{"compound": "TaBSe", "space_group": "R-3m", "method": "optB86b-vdW", "volume [Å³ per atom]": 15.0}
{"compound": "LuYO3", "space_group": "P63/mmc, no. 194", "method": "r2SCAN", "volume [Å³ per atom]": 14.6}
{"compound": "Ag3V4O12", "space_group": "P1, no. 1", "method": "r2SCAN", "volume [Å³ per atom]": 12.8}
{"compound": "Ba8Sr23ScO32", "space_group": "P4/mmm, no. 123", "method": "PBE0", "volume [Å³ per atom]": 18.0}
{"compound": "Ca7ZnF16", "space_group": "Fm-3m", "method": "PBE0", "volume [Å³ per atom]": 13.2}
{"compound": "Na2P2S6", "space_group": "P21/m", "method": "r2SCAN", "volume [Å³ per atom]": 24.0}
{"compound": "CuFeO3", "space_group": "R-3", "method": "r2SCAN+U", "volume [Å³ per atom]": 9.8}
{"compound": "Rb2NaZn2H5C4O14", "space_group": "P21/c", "method": "r2SCAN", "volume [Å³ per atom]": 11.1, "lab value": "volume 11.19 Å³/atom (diffraction)"}
{"compound": "Ir3Zn", "space_group": "R-3m, no. 166", "method": "PBEsol", "volume [Å³ per atom]": 13.9}
{"compound": "CuBe7Sn8As16", "space_group": "I-4, no. 82", "method": "r2SCANh", "volume [Å³ per atom]": 22.3}
{"compound": "Ag2MgGeS4", "space_group": "Pc, no. 7", "method": "r2SCAN", "volume [Å³ per atom]": 22.4}
{"compound": "CsCl-type CdO", "method": "r2SCAN", "volume [Å³ per atom]": 12.1, "lab value": "CdO (Fm-3m): volume 12.95 Å³/atom (diffraction)"}